Calculated properties

With DFT-PBEsol, we obtain for CaYB3C2 (space group Amm2, No. 38) a volume of 11.9 Å³ per atom.

With DFT-r2SCAN, we obtain for K2PtBr4 (space group P4/mmm, No. 123) a formation energy of -1.30 eV per atom. Experimentally, K2PtBr4 (P4/mmm) has a formation enthalpy of -915.2 kJ/mol (298.15 K, National Bureau of Standards selected thermochemical value).

With DFT-r2SCAN, we obtain for B2P2O7F2 (space group P1) a formation energy of -2.53 eV per atom.

With r2SCAN, of the electrons alone, at long wavelengths, we obtain for ordered BaZr0.5Ti0.5O3 (space group Fm-3m, No. 225) a refractive index of 2.265 and a birefringence of 0.000.

Calculations on K2PtAs2 (space group Cmcm, No. 63) with DFT-r2SCAN yield a volume of 28.1 Å³ per atom.

With DFT-r2SCAN, we obtain for UO2Cl2 (space group Pnma) a magnetic moment of 0.00 μB per atom.

With harmonic phonons in HSE06 (as a correction to r2SCAN's), we obtain for La2AcNpO8 (space group C2/c) (element: Np) a root-mean-square displacement of Np along one axis at 0 K by HSE06 of 0.0252 Å and a root-mean-square displacement of Np along one axis at 298 K by HSE06 of 0.061 Å.

With r2SCAN+rVV10, we obtain for KAuTe (space group P63/mmc) a density of 6.64 g/cm³, a cohesive energy of 3.14 eV/atom and a states at Fermi level of 0.019 per eV per atom.